Formula; Space group; Case; Functional; Remark; Result; lab value
cubic Nb3 Te1; Pm-3n, cubic; -; OFR2; -; density of states within about 0.4 eV of the Fermi energy 0.523 states/eV per atom; -
orthorhombic Al1 Ga1 Mg1 Se4; P222, orthorhombic; 3 + 3 superlattice; HSE06; -; electron effective mass m* 0.21 m_0; -
orthorhombic O4 Si1 Sn1; Cmmm, orthorhombic; -; r2SCAN; -; mean atomic volume 9.9 Å^3/atom; -
orthorhombic Ge1 La2 P1 Te2 Y2; Cmmm, orthorhombic; 3 + 3 superlattice; r2SCAN; -; "calculated density 5.756 g/cm³; mean nearest-neighbour (NN) spacing 3.030 Å; lattice constant a 8.719 Å; unit-cell parameter b 12.31 Å; unit cell dimension c 13.14 Å; mean La–neighbor distance (6 nearest neighbors) 3.130 Å"; -
cubic Mg3 Pt1; Pm-3m, cubic; -; PET-OMat-S (machine-learned potential); -; mean atomic volume 18.0 Å^3/atom; Mg3 Pt1 (P63/mmc): volume 18.87 Å³/atom (diffraction)
hexagonal Cd2 Ni3 Pd3; P-6m2, hexagonal; 1 + 1 superlattice; rev-vdW-DF2; -; "density of states within about 0.4 eV of the Fermi energy 1.128 states/eV per atom; spin polarization around the Fermi energy -40.88 %; largest local spin magnetic moment μ_spin 0.518 μ_B"; -
tetragonal Ni1 Zn3; I4/mmm, tetragonal; -; PBEsol; -; "reflectance at 589 nm 58.27 %; n(589 nm) 3.332; k (589 nm) 3.630; n(193 nm) 0.730; k (193 nm) 1.956"; -
Ni2C; P63/mmc; -; HSEsol; -; density of states within about 0.4 eV of the Fermi energy 0.169 states/eV per atom; -
tetragonal Au1 Cu2 Pd1 Sn2; P4/nmm, tetragonal; 2 + 2 superlattice; PBEsol; -; K_0 121 GPa; -
orthorhombic tin antimonide; Pmna, orthorhombic; 2 + 2 superlattice; OFR2; -; density of states within about 0.4 eV of the Fermi energy 0.484 states/eV per atom; -
orthorhombic Cr2 Nb5 V5; Pmmm, orthorhombic; 1 + 1 superlattice; MACE-MPA-0 (machine-learned potential); -; heat of formation 0.06 eV/atom; -
tetragonal Nb1 Ru4 V1 Zn2; P4/mmm, tetragonal; 1 + 1 superlattice; PET-MAD-S 1.6 (machine-learned potential); -; mean atomic volume 14.0 Å^3/atom; -
tetragonal Ag2 Ga1 In1 Pt4; P4/mmm, tetragonal; 2 + 2 superlattice; PBEsol; -; calculated bandgap 0.00 eV; -
Ta3Ru; Cmcm; -; HSE06; -; density of states within about 0.4 eV of the Fermi energy 0.453 states/eV per atom; -
hexagonal Lu1 Y1; P-6m2, hexagonal; 3 + 3 superlattice; PBEsol; -; density of states within about 0.4 eV of the Fermi energy 1.553 states/eV per atom; -
Mn2FeGe3; Cmmm; -; HSE06; -; calculated bandgap 0.00 eV; -
orthorhombic Au1 Ni4; Immm, orthorhombic; -; HSE06; -; magnetization M 0.67 μB/atom; -
Cr2Co2AlGa; Aem2; 2 + 2 superlattice; PBEsol; -; mean Ga–neighbor distance (12 nearest neighbors) 2.576 Å; -
MgZnSbN3; Cm; 1 + 1 superlattice; TASK; -; hole conductivity effective mass (directional harmonic mean) 0.591 m_0; -
orthorhombic In1 Nb2 Pd1 V2; Cmm2, orthorhombic; 2 + 2 superlattice; r2SCAN; -; mean V–neighbor distance (14 nearest neighbors) 2.908 Å; -
tetragonal Ba8 Ge1 P2 Pb1; P4/mmm, tetragonal; 2 + 2 superlattice; PET-OMat-S (machine-learned potential); -; heat of formation -0.62 eV/atom; -
triclinic Pb3 S1 Se1 Sn3 Te4; P1, triclinic; 2 + 2 superlattice; PET-OMat-S (machine-learned potential); -; K_0 31 GPa; -
tetragonal Ag1 Rh1 W2; P4/mmm, tetragonal; -; PET-MAD-S 1.6 (machine-learned potential); -; "Hill-averaged shear modulus G_H 70.26 GPa; Young's modulus (Voigt–Reuss–Hill average) 191.2 GPa; elastic stiffness constant C11 289.6 GPa; elastic stiffness constant C12 273.6 GPa; elastic stiffness constant C13 141.5 GPa; elastic stiffness constant C33 370.0 GPa"; -
tetragonal Bi2 Mg1 Pb1; P4/mmm, tetragonal; -; PBEsol+D3(BJ); -; density of states within about 0.4 eV of the Fermi energy 0.522 states/eV per atom; -
orthorhombic Ga2 K2 O2 S1 Te1; Pmm2, orthorhombic; 1 + 1 superlattice; PBEsol; doubtful: the k-mesh, or the interpolation on it, may be too coarse; density of states within about 0.4 eV of the Fermi energy 0.151 states/eV per atom; -
hexagonal Al1 Mg2 Pd1; P6_3/mmc, hexagonal; -; HSE06; -; mean atomic volume 18.0 Å^3/atom; -
tetragonal F1 Sc1 Se1; P4/nmm, tetragonal; -; HISS+SOC; -; hole conductivity effective mass (directional harmonic mean) 0.412 m_0; -
tetragonal potassium sodium niobate; P4mm, tetragonal; 1 + 1 superlattice; HSE06; -; calculated bandgap 2.93 eV; -
NbCoSi; F-43m; -; HSE06; -; calculated bandgap 1.58 eV; -
tetragonal As4 Be1 Ge1 Hg1 Si1; I-4, tetragonal; 1 + 1 superlattice; EV93; -; hole conductivity effective mass (directional harmonic mean) 0.162 m_0; -
orthorhombic Ir5 Ti6 W1; Cmmm, orthorhombic; -; r2SCAN+SOC; doubtful: it includes the strain energy of another functional's geometry; heat of formation -0.82 eV/atom; -
trigonal Fe4 Ga1 In1; P-3m1, trigonal; 2 + 2 superlattice; PBEsol; -; "density of states within about 0.4 eV of the Fermi energy 0.568 states/eV per atom; spin polarization around the Fermi energy -24.92 %; largest local spin magnetic moment μ_spin 2.291 μ_B; MAE (positive for easy axis) -0.053 meV atom⁻¹; volumetric magnetocrystalline anisotropy K_mc (positive for easy axis, negative for easy plane) -0.650 MJ/m³; orbital contribution to the magnetic moment of the most magnetic element 0.053 μ_B"; -